{"compound": "antiperovskite Lu3AlC", "space_group": "Pm-3m", "method": "r2SCAN-L", "D(E) averaged from about 0.2 eV below to about 0.2 eV above EF [states/eV per atom]": 0.136}
{"compound": "MoPt3", "space_group": "P63/mmc", "method": "hybrid DFT (HSE06)", "E_form [eV atom⁻¹]": -0.28}
{"compound": "BaMg2Sb2", "space_group": "Fddd, orthorhombic", "method": "DFT (PBEsol)", "cell volume per atom [Å^3/atom]": 32.5, "observed": "BaMg2Sb2 (P-3m1): volume 31.92 Å³/atom (diffraction)"}
{"compound": "Ti2NiPd5", "space_group": "I4/mmm, tetragonal", "method": "PET-OMat-S (machine-learned potential)", "S-wave velocity of the polycrystalline material [km/s]": 3.015, "ΘD (elastic) [K]": 409.6}
{"compound": "CsRb2WO3F3", "space_group": "R3, rhombohedral", "method": "DFT (PBEsol)", "bulk modulus B0 [GPa]": 34}
{"compound": "3C-SiC", "space_group": "F-43m", "method": "DD-RSH-CAM", "calculated direct band gap [eV]": 6.001, "observed": "smallest direct gap 6.0 eV (cubic, 300 K)"}
{"compound": "VW", "space_group": "Pm-3m", "method": "optB88-vdW", "E_form [eV atom⁻¹]": -0.09}
{"compound": "Ti2Al", "space_group": "Cmcm, orthorhombic", "method": "hybrid DFT (HSE06)", "D(E) averaged from about 0.2 eV below to about 0.2 eV above EF [states/eV per atom]": 0.584}
{"compound": "In3Ga2Al2P7", "space_group": "R3m, rhombohedral", "method": "DFT (PBEsol)", "cell volume per atom [Å^3/atom]": 22.4}
{"compound": "La2SnN", "space_group": "R-3m, rhombohedral", "method": "DFT-LDA", "E_form [eV atom⁻¹]": -1.14}
{"compound": "YAu3P", "space_group": "I4mm, tetragonal", "method": "HSEsol+SOC", "calculated band-gap energy [eV]": 0.00}
{"compound": "LuTi2AlGa3", "space_group": "Fmm2, orthorhombic", "method": "hybrid DFT (HSE06)", "cell volume per atom [Å^3/atom]": 17.4}